DFT results

revPBE run on cubic Fe3Co in Pm-3m, No. 221 finished: mean density of states in a window of roughly ±0.2 eV centred on E_F = 1.255 states/eV per atom, spin polarization around the Fermi energy = -71.31 %, maximum site-projected spin moment = 2.651 Bohr magnetons
PBE run on orthorhombic HfTiSiGe in Pmm2, No. 25, at p = 2 GPa finished: atomic volume = 17 A^3/atom
HSE06 run on SnPb2S3 in Immm, +1.5% biaxial strain in the (001) plane finished: theoretical lowest direct band-gap energy E_dir = 0.337 eV
PBE+D3(BJ) run on monoclinic Nb2S3Se in Pm, No. 6 finished: density ρ = 5.212 g/cm^3, avg. NN distance r_NN = 2.475 angstrom, unit cell dimension a = 7.075 angstrom, cell parameter along the b axis = 3.330 angstrom, cell parameter along the c axis = 9.805 angstrom, β (conventional cell) = 95.36 degrees
PBE run on monoclinic Pd3Ga2Sn2 in Cm, No. 8 finished: mean density of states in a window of roughly ±0.2 eV centred on E_F = 0.418 states/eV per atom
PBEsol run on monoclinic Si5GeN8 in Cc, No. 9, under biaxial strain of -1% in the (001) plane (remark: doubtful) finished: hole conductivity effective mass (directional harmonic mean) = 1.433 m_0
PBE run on hexagonal Ru2CO in P-6m2, No. 187 finished: mean density of states in a window of roughly ±0.2 eV centred on E_F = 0.880 states/eV per atom
MACE-MPA-0 (machine-learned potential) run on rhombohedral PdNi3Si4 in R3, No. 146 finished: elastic tensor component C44 = 52.29 GPa, polycrystalline Poisson's ratio ν (Hill average) = 0.367, longitudinal sound speed in the polycrystalline material = 5.965 km/s, transverse sound velocity v_t of the polycrystalline aggregate = 2.735 km/s, θ_D^el = 401.5 K
PBEsol run on anti-Ruddlesden-Popper Sr4Sb2O finished: atomic volume = 30 A^3/atom
PBE run on Ga7AlAs8 in Cm finished: distance from gallium to the closest atom in its first coordination shell = 2.496 angstrom, longest Ga–X distance (X = first-shell neighbor) = 2.499 angstrom
WC run on orthorhombic AuPdIn8 in C222, No. 21 (remark: doubtful: the k-mesh, or the interpolation on it, may be too coarse) finished: mean density of states in a window of roughly ±0.2 eV centred on E_F = 0.455 states/eV per atom
PBEsol run on monoclinic MgZnO2 in Pm, No. 6 (remark: doubtful: it includes the strain energy of another functional's geometry) finished: E_f = -2.1 eV/atom
PBE0 run on trigonal Al2PAs in P3m1, No. 156 finished: theoretical electronic band gap = 3.1 eV
PBE+D3(BJ) run on monoclinic antimony trisulfide (Sb2S3) in C2/m, No. 12 finished: m_e* = 0.23 m_0
PBE run on rhombohedral Mg2WGeO6 in R3, No. 146 finished: density ρ = 5.819 g/cm^3, avg. NN distance r_NN = 1.991 angstrom, unit cell dimension a = 5.365 angstrom, cell parameter along the c axis = 13.77 angstrom, average W-site bond length (6 nearest neighbors) = 1.955 angstrom
PET-OMat-S (machine-learned potential) run on tetragonal CaLi2 in I4/mmm, No. 139 finished: E_f = 0.0 eV/atom; vs measured: CaLi2 (P63/mmc): formation enthalpy = -8.099 kJ/mol (solution calorimetry in liquid Al)
r2SCAN run on monoclinic ZrRuCo2Si4 in Pm, No. 6, at p = 8 GPa finished: mean density of states in a window of roughly ±0.2 eV centred on E_F = 0.443 states/eV per atom
PBE+SOC run on tetragonal AuTlTe2 in I-4m2, No. 119 finished: mean density of states in a window of roughly ±0.2 eV centred on E_F = 0.598 states/eV per atom, avg. Fermi velocity v_F = 5.234 10⁵ m/s
GFN1-xTB (tight binding) run on tetragonal SnSi2 in I-4m2, No. 119, under biaxial strain of +1.6% in the (110) plane finished: lowest optical phonon frequency at Γ (imaginary shown as negative) = 39.45 cm-1
r²SCAN+rVV10 run on trigonal SnPtS4 in P-3m1, No. 164 finished: lowest optical phonon frequency at Γ (imaginary shown as negative) = 27.83 cm-1
PBE run on monoclinic RhPt2Pd2Au3 in P2/m, No. 10, (001) in-plane biaxial strain of -3%, no out-of-plane cell relaxation (remark: doubtful) finished: mean density of states in a window of roughly ±0.2 eV centred on E_F = 1.221 states/eV per atom, maximum site-projected spin moment = 0.000 Bohr magnetons
PBE run on monoclinic FeCoB2 in P2_1/m, No. 11, uniaxial [010] strain of -0.75% finished: atomic volume = 8 A^3/atom
LDA run on cubic Ba2CaOsO6 in Fm-3m, No. 225 finished: total magnetic moment per atom = 0.1 μ_B/atom
PBE run on cubic BaSrZrPbO6 in F-43m, No. 216 finished: E_f = -2.5 eV/atom
PBE run on tetragonal NaNiFeAs2 in I-4m2, No. 119 finished: atomic volume = 18 A^3/atom
r2SCAN run on rhombohedral CuTlO2 in R-3m, No. 166 finished: atomic volume = 15 A^3/atom
PBEsol run on α-magnesium antimonide, under biaxial strain of +1% in the (11-20) plane (remark: doubtful: the gap is so narrow that the bands may be crossed or inverted) finished: theoretical electronic band gap = 0.1 eV; vs measured: unstrained Mg3Sb2 (P-3m1): band gap = 0.8 eV
r2SCAN run on rhombohedral HfNi3 in R-3m, No. 166 finished: unit cell dimension a = 5.233 angstrom, cell parameter along the c axis = 19.09 angstrom, density ρ = 11.70 g/cm^3, avg. NN distance r_NN = 2.512 angstrom
PBE run on cubic Co3NiFe4 in Im-3m, No. 229, uniaxial [001] strain of -1.5% finished: total magnetic moment per atom = 2.1 μ_B/atom
PBEsol run on cubic YCu2Er in Fm-3m, No. 225, at the lattice parameters of YCu2In finished: total magnetic moment per atom = 0.6 μ_B/atom
r²SCAN+rVV10 run on rhombohedral GeSb2S4 in R3m, No. 160, uniaxial [0001] strain of +0.5% finished: mean transverse normal strain = -0.079 %
r2SCAN run on cubic Au3Si in Fm-3m, No. 225 finished: E_f = 0.2 eV/atom